Calculated properties

CuAl₂O₄ spinel was studied in PBE0, where its m_spin(Cu) equals 0.78 μB.

Within rVV10, tetragonal USi₂ is found to have a lattice parameter along the a axis of 3.932 Å and a lattice constant c of 14.267 Å. Measurements on USi2 (I41/amd) find a = 3.922, c = 14.154 Å.